Computed values

[DFT (r2SCAN)] cobalt rhodium arsenide CoRhAs [Pnma]: spectral reflectance R(λ) at 450 nm = 49 %, spectral reflectance R(λ) at 550 nm = 48 %, spectral reflectance R(λ) at 633 nm = 50 %, spectral reflectance R(λ) at 650 nm = 50 %
[DFT (r2SCAN)] barium calcium indium oxide BaCa2In6O12 [P-6]: elastic tensor component C11 = 233 GPa, elastic tensor component C12 = 106 GPa, elastic tensor component C13 = 94.3 GPa, elastic tensor component C33 = 296 GPa, elastic tensor component C44 = 59.5 GPa
[r2SCAN+U] FeVSbO6 [P4_2nm]: shear modulus = 114 GPa, Young's modulus = 293 GPa, ν = 0.28, ρ_calc = 5.63 g/cc, bulk modulus of elasticity = 224 GPa, universal anisotropy factor A_U = 1.1
[DFT (r2SCAN)] lanthanum nickel palladium germanide La2Ni4PdGe3 [P-4m2]: spectral reflectance R(λ) at 450 nm = 42 %, spectral reflectance R(λ) at 550 nm = 53 %, spectral reflectance R(λ) at 633 nm = 57 %, spectral reflectance R(λ) at 650 nm = 57 %
[r2SCAN+rVV10] Bi [C2/m]: average volume per atom = 33.1 A^3/atom [expt.: Bi (R-3m): volume 35.07 Å³/atom (78 K, diffraction)]
[DFT (r2SCAN)] SrPt2SnGe [P4/nmm]: electron occupation of the 5d subshell per platinum atom = 9.1, normalized first moment of the occupied Pt 5d projected density of states about E_F = -3.59 eV, electron occupation of the 5s subshell per tin atom = 1.5, normalized first moment of the occupied Sn 5s projected density of states about E_F = -7.80 eV, electron occupation of the 5p subshell per tin atom = 2.9, normalized first moment of the occupied Sn 5p projected density of states about E_F = -3.49 eV
[r2SCAN+U shifted to the HSE06 gap] NaFe2Mo3O12 [P-1]: refractive index at 589 nm nearly normal to the ab plane = 1.89, principal refractive index at 589 nm (7° from b) = 2.11, refractive index (589 nm, nearly ⊥ bc plane) = 2.16
[hybrid DFT (HSE06)] tantalum chromium silicide Ta3Cr8Si8 [Pnma]: calculated band gap E_g = 0.00 eV